Calculated properties

Within MACE-MPA-0 (machine-learned potential), Cd1 S1 Se5 Zn5 in P3m1 is found to have a V/N of 24 Å^3/atom.
Experiment gives B6O (R-3m) a volume of 7.37 Å³/atom (diffraction). α-B₆O was studied in DFT (r2SCAN), where its V/N equals 7 Å^3/atom.
Within DFT-PBEsol, half-Heusler TiPtGe (+0.75% uniaxial strain along [110]) is found to have a V/N of 17 Å^3/atom.
BaPdBi2 in Cmcm was studied in DFT (r2SCAN), where its V/N equals 31 Å^3/atom.
Within PET-OMat-S (machine-learned potential), Au2 Cu5 Ni1 in Pmmm is found to have a V/N of 13 Å^3/atom.
Within rigid-ion Morse (force field), Ba4ZnO5 in I4 (remark: doubtful: it relaxed to a cell whose proportions differ from the given one's by over 8%) is found to have a V/N of 19 Å^3/atom.
Within DFT-PBEsol, Ge4 Ir1 in P3₁21 is found to have a V/N of 17 Å^3/atom.
Experiment gives unstrained O4 Pb3 (P42/mbc) a volume of 18.20 Å³/atom (293 K, diffraction). O4 Pb3 in Pbam (+0.5% uniaxial strain along [100]) was studied in PET-MAD-S 1.6 (machine-learned potential), where its V/N equals 17 Å^3/atom.